First-principles data

| formula | space group | system | expt. | theory | remark | result |
|---|---|---|---|---|---|---|
| CsGaF₄ | No. 123 | - | - | PET-MAD-S 1.6 (machine-learned potential) | - | bulk modulus 57 GPa |
| TiMnRhPb | No. 216 | - | - | PBEsol | - | density of states within about 0.2 eV of the Fermi level 0.419 states/eV per atom; mean Fermi velocity 1.531 10⁵ m/s; shear modulus (Hill average) 75.57 GPa; Young's modulus (Hill average) 200.0 GPa; elastic constant C11 277.6 GPa; elastic constant C12 144.5 GPa |
| ScPdGa₅ | No. 123 | - | - | HISS | - | volume 17 Å³ per atom |
| Cd₂HgSe₂Te | No. 8 | - | - | LDA | - | volume 30 Å³ per atom |
| Zr₃GeO₈ | No. 121 | +1% biaxial strain parallel to (110) | unstrained Zr3GeO8 (I-42m): volume 10.91 Å³/atom (diffraction) | r²SCAN | - | volume 11 Å³ per atom |
| BaPtSb | No. 187 | - | - | PET-MAD-S 1.6 (machine-learned potential) | - | volume 30 Å³ per atom |
| La₂ScAg₃ | No. 123 | - | - | PBEsol | - | bulk modulus 64 GPa |
| CdHgSeTe | No. 6 | uniaxial [001] strain of -1.6% | - | PBEsol | - | energy relative to the unstrained cell 0.929 meV/atom; uniaxial stress, positive in tension -0.617 GPa |
| K₂CaSn₂S₄ | No. 12 | +1.2% biaxial strain parallel to (100) | - | PBEsol | - | longest distance from S to its first shell of neighbours 2.817 Å; strain normal to the (100) plane -1.444 % |
| Ir₂GaAl | No. 123 | - | - | MACE-MPA-0 (machine-learned potential) | - | volume 14 Å³ per atom |
| Sn₂S | No. 194 | - | - | HSE06 | - | density of states within about 0.2 eV of the Fermi level 0.280 states/eV per atom |
| Ti₆ZrMoC₄ | No. 160 | - | - | PBEsol | - | density of states within about 0.4 eV of the Fermi level 0.675 states/eV per atom; shear modulus (Hill average) 56.32 GPa; Young's modulus (Hill average) 150.2 GPa; elastic constant C11 256.9 GPa; elastic constant C12 106.8 GPa; elastic constant C13 79.93 GPa |
| chalcopyrite AgInTe₂ | - | at 1.5 GPa | AgInTe2 (I-42d) at ambient pressure: band gap 1.0 eV (approximate) | HISS | - | calculated band gap 1.5 eV |
| RbScGeCl₆ | No. 149 | -0.75% biaxial strain parallel to (10-10) | - | GAM | - | energy relative to the unstrained cell 0.420 meV/atom; mean in-plane stress, positive in tension -0.136 GPa |
| RhPt₂Zn | No. 65 | - | - | PBEsol | without LO-TO splitting | highest zone-center phonon frequency 232 cm⁻¹ |
| NaKCd2As2 | P4mm | - | - | PBEsol | - | bulk modulus 30 GPa |